Simulation summary

We ran r2SCAN+rVV10 on La2Th3Al3C in P6_3/mcm, no. 193 and found that its atomic volume is 26.3 Å³ per atom.
We ran r2SCAN meta-GGA on LiNbO2 in P63/mmc and found that its atomic volume is 9.5 Å³ per atom. Measurements on it find a volume of 9.66 Å³/atom (diffraction).
We ran r2SCAN+rVV10 on KLiPdSb2 in Cmcm, no. 63 and found that its atomic volume is 25.7 Å³ per atom.
We ran r2SCAN meta-GGA on Sr2Zn5Si3 in P4mm and found that its atomic volume is 19.1 Å³ per atom.
We ran rev-vdW-DF2 on K4H3(OH) in Cm, no. 8 and found that its atomic volume is 19.5 Å³ per atom.
We ran r2SCAN meta-GGA on LuZnSiAs in P4/nmm, no. 129 and found that its atomic volume is 18.3 Å³ per atom.
When SrPb2I6 in P321, no. 150 is calculated with r2SCAN+rVV10, the atomic volume is 38.3 Å³ per atom.
When delafossite AgCrO2 in R-3m is calculated with r2SCAN+U+rVV10, the atomic volume is 11.8 Å³ per atom. Measurements on it find a volume of 11.90 Å³/atom (diffraction).
We ran DFT (PBEsol) on Li3NbO4 in Pmn21 and found that its atomic volume is 11.1 Å³ per atom. Experimentally, Li3NbO4 (C2/m) has a volume of 9.39 Å³/atom (20 K, diffraction).
We ran r2SCAN meta-GGA on K2Mg2Be3F12 in P2_13, no. 198 and found that its atomic volume is 12.6 Å³ per atom. In experiments on K2Mg2Be3F12 (P213), the volume is 12.67 Å³/atom (diffraction).
When Li2Sn2Te3 in R-3m, no. 166 is calculated with r2SCAN meta-GGA, the atomic volume is 28.7 Å³ per atom.
When CsBaP in P4/nmm is calculated with r2SCAN+rVV10, the atomic volume is 41.7 Å³ per atom.
When sodium hydrogen selenide in Pmn2_1, no. 31 is calculated with DFT (PBEsol), the atomic volume is 18.9 Å³ per atom.
When CsClF2 in Pnma, no. 62 is calculated with HSE06 hybrid DFT, the atomic volume is 25.2 Å³ per atom.
When Cs2MgCdCl6 in P-3m1 is calculated with r2SCAN+rVV10, the atomic volume is 28.4 Å³ per atom.
We ran r2SCAN meta-GGA on antiperovskite La3InC and found that its atomic volume is 29.1 Å³ per atom.
When Ca2BN2Cl in R-3m, no. 166 is calculated with r2SCAN meta-GGA, the atomic volume is 17.5 Å³ per atom. When Ca2BN2Cl (Pnma) is measured, the volume is 16.94 Å³/atom (diffraction).
When Na2Au in Fddd is calculated with r2SCAN meta-GGA, the atomic volume is 24.6 Å³ per atom. In experiments on Na2Au (I4/mcm), the volume is 25.31 Å³/atom (diffraction).
When SrSiS2 in P2_1/m, no. 11 is calculated with r2SCAN meta-GGA, the atomic volume is 27.6 Å³ per atom.
When Ir2Ga2Ge in Pbcn is calculated with r2SCAN+rVV10, the atomic volume is 15.3 Å³ per atom.
We ran r2SCAN+rVV10 on ZnGe2S3 in P3m1, no. 156 and found that its atomic volume is 20.8 Å³ per atom.
When CsCl-type ZrPt is calculated with r2SCAN meta-GGA, the atomic volume is 18.7 Å³ per atom. In the lab, it shows a volume of 18.13 Å³/atom (diffraction).
We ran r2SCAN+rVV10 on CaNBr in C2/m, no. 12 and found that its atomic volume is 21.6 Å³ per atom.
We ran r2SCAN+rVV10 on SrAlSnTaO6 in R3m, no. 160 and found that its atomic volume is 11.9 Å³ per atom.